Simulation summary

Task: estimate the rVV10 result for monoclinic Pb2Se6Te (space group C2/m, no. 12).
Answer: V/N 29 Å³/atom

Task: estimate the DFT-PBEsol result for monoclinic ordered HgS0.4Se0.2Te0.4 (space group C2/m, no. 12).
Answer: V/N 24 Å³/atom

Q: What does DFT-PBEsol give for rhombohedral K4Sb2Zn (space group R-3m, no. 166)?
A: The V/N is 42 Å³/atom.

Q: What does DFT (r2SCAN) give for monoclinic ordered In0.25Ga0.25Al0.5Sb0.5As0.5 (space group Cm, no. 8)?
A: The V/N is 27 Å³/atom.

Task: estimate the DFT (r2SCAN) result for stannite CdCu2GeTe4 ([001] axis strained uniaxially by +1.6%).
Answer: V/N 29 Å³/atom

Q: What does LC-ωPBE give for tetragonal NOTa (space group I41md, no. 109) (-4.5% (001) biaxial strain)?
A: The V/N is 13 Å³/atom.
Experimentally, unstrained NOTa (P21/c) has a volume of 10.66 Å³/atom (diffraction).

Q: What does DFT-PBEsol give for tetragonal Ag3AuHf2 (space group P4mm, no. 99)?
A: The V/N is 18 Å³/atom.

Task: estimate the hybrid DFT (HSE06) result for orthorhombic Pd2Ti3W (space group Cmmm, no. 65) (at 1.5 GPa).
Answer: V/N 15 Å³/atom

Task: estimate the PET-MAD-S 1.6 (machine-learned potential) result for orthorhombic S2Se2SnZn3 (space group Cmmm, no. 65).
Answer: V/N 19 Å³/atom

Q: What does PET-OMat-S (machine-learned potential) give for monoclinic Ag2NiPd5 (space group P2/m, no. 10)?
A: The V/N is 15 Å³/atom.

Q: What does DFT (r2SCAN) give for CaMg3Sc2Ag6 (space group I4mm)?
A: The V/N is 20 Å³/atom.

Q: What does DFT (r2SCAN) give for orthorhombic H3Na2Rb (space group Immm, no. 71)?
A: The V/N is 18 Å³/atom.